formula & space group & case & theory & result & observed \\
\hline
SrLaVO4 & Cmcm & - & GGA-PBEsol & bulk elastic modulus 156 GPa & - \\
cubic HfRuRhIn & P$\bar{4}$3m & - & GGA-PBEsol & formation enthalpy -0.67 eV atom⁻¹ & - \\
tetragonal SrPtSn$_2$Ge & I4mm & on the lattice of SrNiSn2Ge & optB88-vdW & electronic DOS in a window of about ±0.2 eV centered on the Fermi energy 0.265 states/eV per atom & - \\
rhombohedral Cd$_3$Mg$_2$Te$_5$ & R3m & - & GGA-PBEsol & electron band mass 0.10 mₑ & - \\
orthorhombic HfCoSi & Pnma & - & WC & electronic DOS in a window of about ±0.4 eV centered on the Fermi energy 0.676 states/eV per atom & - \\
tetragonal MnAg$_2$Ga & P4/mmm & - & r²SCAN & net magnetic moment μ 0.00 μB per atom & - \\
triclinic In$_5$SnSb$_2$AsTe & P1 & +1% biaxial strain in the (001) plane & BEEF-vdW & strain-induced change in total energy 1.157 meV per atom; mean in-plane normal stress in the tension-positive convention 0.514 GPa & - \\
cubic cobalt metal & Fm$\bar{3}$m & spins up-up-down-down & DFT-LDA & electronic DOS in a window of about ±0.4 eV centered on the Fermi energy 2.323 states/eV per atom; maximum spin magnetic moment on a single atom 0.005 μB; ΔE with respect to the parallel-spin start 153.1 meV per Co atom & Co (cubic close-packed (fcc), nanocrystalline, Fm-3m): ordered moment 1.8 μB (film, 21.6 nm, for Co, 300 K, SQUID magnetometry) \\